Simulation summary

Task: estimate the r2SCAN meta-GGA result for Hf₃InN₄ (space group Pm3̄m).
Answer: Poisson's ratio (Hill average) 0.280, longitudinal speed of sound in a polycrystal 5.731 km/s, transverse speed of sound in a polycrystal 3.166 km/s and elastic Debye temperature 458.7 K

Q: What does DFT (PBE) give for CaMnPb₂ (space group I4̄m2) (-1% biaxial strain parallel to (001))?
A: The volume is 26.8 Å³/atom.

Task: estimate the DFT (PBEsol) result for Ba2ZnTeO6 (space group Fm-3m) (+1% biaxial strain in the (001) plane).
Answer: volume 13.6 Å³/atom

Q: What does SevenNet-l3i5 (machine-learned potential) give for ordered Mg₀.₅Zn₀.₅O (space group P3m1)?
A: The energy relative to the C2 structure is -17.80 meV/atom.

Q: What does DFT (PBEsol) give for merenskyite (palladium ditelluride) (+1.6% biaxial strain parallel to (0001))?
A: The density of states within about 0.2 eV of the Fermi level is 0.473 states/eV per atom, the mean Fermi velocity is 6.868 10⁵ m/s, the energy relative to the unstrained cell is 4.746 meV/atom and the mean in-plane stress, positive in tension is 1.970 GPa.

Task: estimate the r2SCAN meta-GGA result for inverse Heusler Mn₂NiSi (remark: not the ground state).
Answer: density of states within about 0.2 eV of the Fermi level 1.510 states/eV per atom, mean Fermi velocity 1.872 10⁵ m/s, spin polarisation near the Fermi level -71.19 % and largest spin moment on one atom 3.500 μB

Task: estimate the r2SCAN meta-GGA result for In₂NSb (space group R3m) (+1.5% axial strain along [112̄0] at fixed cross-section).
Answer: mean distance to the nearest neighbour 2.354 Å, shortest distance from Sb to its first shell of neighbours 2.766 Å and longest distance from Sb to its first shell of neighbours 2.940 Å

Q: What does PBE0 give for ordered W₀.₅Mo₀.₅SeTe (space group P3m1) (+2.25% biaxial strain parallel to (0001))?
A: The calculated smallest direct gap is 2.174 eV.

Task: estimate the r2SCAN meta-GGA result for TaW3 (space group Fm-3m).
Answer: formation energy -0.08 eV/atom

Task: estimate the rev-vdW-DF2 result for indium(I) bromide (space group Cmcm) (-1% uniaxial strain parallel to [100]).
Answer: longest distance from In to its first shell of neighbours 3.851 Å and mean transverse strain 0.364 %

Q: What does DFT (PBEsol) give for ordered Sc₀.₇₅Ga₀.₂₅N (space group Pmmm)?
A: The density is 5.025 g/cm³, the mean distance to the nearest neighbour is 2.188 Å, the lattice constant a is 3.124 Å, the lattice constant b is 4.452 Å, the lattice constant c is 6.194 Å and the mean distance from the Ga site to its 6 nearest neighbours is 2.190 Å.

Task: estimate the DFT (PBEsol) result for ordered Ge₂.₅Si₀.₅N₄ (space group R3̄m) (-1% biaxial strain parallel to (101̄0)).
Answer: volume 9.5 Å³/atom

Q: What does DFT (PBEsol) give for CHfSeZr (space group R3m) ((0001) in-plane biaxial strain of +2.4%, no out-of-plane cell relaxation) (remark: doubtful: the smearing may have much effect on the result)?
A: The density of states at the Fermi level is 0.231 states/eV per atom.

Task: estimate the DFT (PBE) result for 2H-SiC (space group P63mc) (+0.5% biaxial strain in the (0001) plane).
Answer: lattice constant a 3.107 Å, lattice constant c 5.069 Å, density 3.142 g/cm³, mean distance to the nearest neighbour 1.900 Å, shortest distance from C to its first shell of neighbours 1.900 Å and longest distance from C to its first shell of neighbours 1.908 Å
Experimentally, unstrained SiC (2H wurtzite, P63mc) has a density of 3.2 g/cm³ (single crystal, X-ray density, X-ray diffraction). Experimentally, unstrained SiC (α, wurtzite, P63mc) has a = 3.081, c = 5.039 Å.

Task: estimate the r2SCAN meta-GGA result for B₂NP (space group Cm).
Answer: volume 9.7 Å³/atom

Task: estimate the GW (G0W0 from LDA) result for potassium niobium oxide (space group Pm3̄m).
Answer: calculated band gap 2.58 eV

Q: What does PW91 give for 1T-palladium diselenide (at p = 3 GPa)?
A: The volume is 19.6 Å³/atom.
When PdSe2 (Pbca) at ambient pressure is measured, the volume is 21.20 Å³/atom (diffraction).

Q: What does PBE+U give for Na₂NiO₇V₂ (space group P1)?
A: The formation energy is -2.15 eV/atom.

Q: What does PET-MAD-S 1.6 (machine-learned potential) give for Sr2Ta2Ir4Ga (space group C2/m) (remark: without LO-TO splitting)?
A: The highest zone-center phonon is 276 cm-1.

Task: estimate the SevenNet-0 (machine-learned potential) result for O₆Pb₂RuZr (space group P4/mmm).
Answer: formation energy -1.66 eV/atom

Q: What does DFT (PBE) give for ordered In₀.₅Ga₀.₅AlO₃ (space group R3) (+0.5% biaxial strain parallel to (0001))?
A: The strain normal to the (0001) plane is -0.312 %.

Task: estimate the MACE-MPA-0 (machine-learned potential) result for ScSn3As4 (space group Pm-3m).
Answer: formation energy -0.34 eV/atom

Q: What does DFT (PBEsol) give for As₃GaIn₂ (space group P3m1) (+1.5% biaxial strain parallel to (0001))?
A: The energy relative to the unstrained cell is 4.299 meV/atom and the mean in-plane stress, positive in tension is 1.681 GPa.

Q: What does PBE0 give for zinc-blende Si₀.₅Ge₀.₅ (space group F4̄3m) (-0.5% biaxial strain parallel to (001))?
A: The calculated band gap is 1.69 eV.
Experiment gives Si0.5Ge0.5 (alloy, amorphous) an optical gap of 1.43 eV (film, hydrogenated a-Si,Ge:H, about 50 at.% Ge, magnetron sputtered, Tauc plot).

Q: What does DFT (PBEsol) give for Pb₃SeSn₂Te₄ (space group Cm)?
A: The volume is 31.5 Å³/atom.

Task: estimate the DFT (PBE) result for F₄MgPd (space group Cmmm) (-1% biaxial strain parallel to (010)).
Answer: calculated band gap 0.00 eV

Q: What does PBEsol+D3(BJ) give for GaZn₅ (space group P6̄m2) (-3% uniaxial strain parallel to [11̄00]) (remark: doubtful: the k-mesh, or the interpolation on it, may be too coarse)?
A: The density of states within about 0.2 eV of the Fermi level is 0.252 states/eV per atom.

Task: estimate the r2SCAN meta-GGA result for GeSi3O8 (space group C2) (+0.8% uniaxial strain along [010]).
Answer: calculated smallest direct gap 5.544 eV

Q: What does PBE+D3(BJ) give for HfZrCl8 (space group P2) (remark: without LO-TO splitting)?
A: The highest zone-center phonon is 391 cm-1.

Task: estimate the DFT (PBEsol) result for a nanosheet of SeTeTi (constrained to the MoSeTe lattice) (remark: doubtful).
Answer: work function 4.76 eV

Q: What does r2SCAN meta-GGA give for Zn3SiS (space group P3m1)?
A: The volume is 18.8 Å³/atom.

Task: estimate the DFT (PBE) result for Cu₂MgO₄Ti (space group C2/m) (+3% biaxial strain parallel to (100)).
Answer: longest distance from O to its first shell of neighbours 2.188 Å and strain normal to the (100) plane -1.261 %